IrMo2Rh5 [Amm2] by DFT (r2SCAN) -> N_4d(E_F) of Mo in states/(eV·Mo atom) 0.68, N_4d(E_F) of Rh in states/(eV·Rh atom) 0.78, N_5d(E_F) of Ir in states/(eV·Ir atom) 0.64
Hg(ClO4)2·6H2O [P-3m1] by r²SCAN+rVV10 -> m_h* (∥ c) 6.9 m0
Sc3ZnGa3Ge2 [P-62m] by DFT (r2SCAN) -> absorptive part of the interband relative permittivity at 3 eV 21, absorptive part of the interband relative permittivity at 5 eV 8.3
V4O7F5 [P1] by r²SCAN+U -> convex hull distance ΔE_hull 15 meV/atom, mass per unit volume 3.41 g/cm³
B2O6ScTl3 [P-3m1] by DFT (r2SCAN) -> absolute value of the nuclear quadrupole coupling constant of boron 2.63 MHz, highest B NQR frequency 1.32 MHz, electric field gradient V_zz at O -5.01 ×10²¹ V/m², electric field gradient asymmetry η at the oxygen nucleus 0.84, absolute value of the nuclear quadrupole coupling constant of oxygen 3.10 MHz, highest O NQR frequency 0.842 MHz
AuBiS2 [P1] by hybrid DFT (HSE06) -> computed band gap E_g 1.4 eV
Li2Ti2NiPdGa2 [P-4m2] by r²SCAN with spin–orbit coupling -> energy separation of the spin-split valence bands 6 meV, CB spin splitting 0.00 meV
BiLaO2Y [I4mm] by DFT (r2SCAN) -> N_5d(E_F) of La in states/(eV·La atom) 0.062, N_4f(E_F) of La in states/(eV·La atom) 0.020, N_4d(E_F) of Y in states/(eV·Y atom) 0.058, N_6s(E_F) of Bi in states/(eV·Bi atom) 0.013, N_6p(E_F) of Bi in states/(eV·Bi atom) 0.49, N_2p(E_F) of O in states/(eV·O atom) 0.011
C30H24F6N8O8S2Zn [P-1] by r²SCAN+rVV10 -> N 2p electron count per atom (filled states) 3.6, occupied N 2p band centre relative to the VBM -4.86 eV, H 1s electron count per atom (filled states) 0.6, occupied H 1s band centre relative to the VBM -5.90 eV, S 3p electron count per atom (filled states) 1.4, occupied S 3p band centre relative to the VBM -6.92 eV
Al16Pd7Zr6 [Fm-3m] by DFT (r2SCAN) -> ⟨V_Bader⟩(Zr) 16.8 Å³, ⟨V_Bader⟩(Pd) 29.7 Å³, ⟨V_Bader⟩(Al) 10.3 Å³
Ba3NiTa2O9 [P-3m1] by r²SCAN+U -> maximum local spin magnetic moment μ_spin within a sphere 1.74 μB
KSe3Ta [P6_3mc] by r²SCAN+rVV10 -> N_5d(E_F) of Ta in states/(eV·Ta atom) 0.095, N_4p(E_F) of Se in states/(eV·Se atom) 0.16
SrPtCd [Pnma] by DFT (r2SCAN) -> real permittivity ε′ at 633 nm -2.5, absorptive part ε_2 of the complex permittivity for 633 nm light 14
Ca2Ni3P4Pt [P-4m2] by DFT (r2SCAN) -> Ni 3d electron count per atom (filled states) 8.9, band center ε_3d − E_F of occupied Ni states -2.42 eV, Pt 5d electron count per atom (filled states) 9.0, band center ε_5d − E_F of occupied Pt states -4.31 eV, P 3p electron count per atom (filled states) 4.0, band center ε_3p − E_F of occupied P states -4.45 eV
LuRh4Yb [F-43m] by DFT (r2SCAN) -> magnetic moment per atom 0.0 μB per atom
O7P2Pa [P2_12_12_1] by DFT (r2SCAN) -> magnetic moment per atom 0.1 μB per atom
F3In2 [P-1] by DFT (r2SCAN) -> nearest-neighbour bond length d(In–F) 2.08 Å
BaCa3Pt [Pmn2_1] by r²SCAN+rVV10 -> D(E_F) 0.60 per eV per atom
Sn2Y [Cmcm] by DFT (r2SCAN) -> colour parameter L* 79, a* (CIELAB colour) 1, yellowness (b*) 3, metric chroma C*_ab 4
MoSb2Zr6 [P-62m] by DFT (r2SCAN) -> bandgap calculated with spin–orbit coupling (SOC) 0.00 eV
barium metasilicate [R-3m] by DFT (r2SCAN) -> modulus of rigidity (G) 95.4 GPa, modulus of elasticity 236 GPa, ν 0.24, mass per unit volume 5.98 g/cm³, bulk modulus under hydrostatic loading 148 GPa, universal anisotropy factor A_U 0.60; vs expt.: BaSiO3 (P212121): density = 4.4 g/cm³ (given as specific gravity)
Ca2CoSn2 [C2/m] by DFT (r2SCAN) -> maximum local spin magnetic moment μ_spin within a sphere 1.80 μB
Br4LiTl [I-4] by r²SCAN+rVV10 shifted to the HSE06 gap -> energy at which direct absorption first reaches 1 per micrometre 2.84 eV, computed absorption edge offset above E_g 0.01 eV, energy at which direct absorption first reaches 10 per micrometre 3.23 eV, direct-transition absorption coefficient α(589 nm) 0.00 per μm, ideal solar cell efficiency η (thickness L = 0.5 μm, direct absorption) 6.5 %
Cs2Se3 [Cmc2_1] by r²SCAN+rVV10 -> mean atomic volume 37 Å3/atom; vs expt.: volume = 37.86 Å³/atom (diffraction)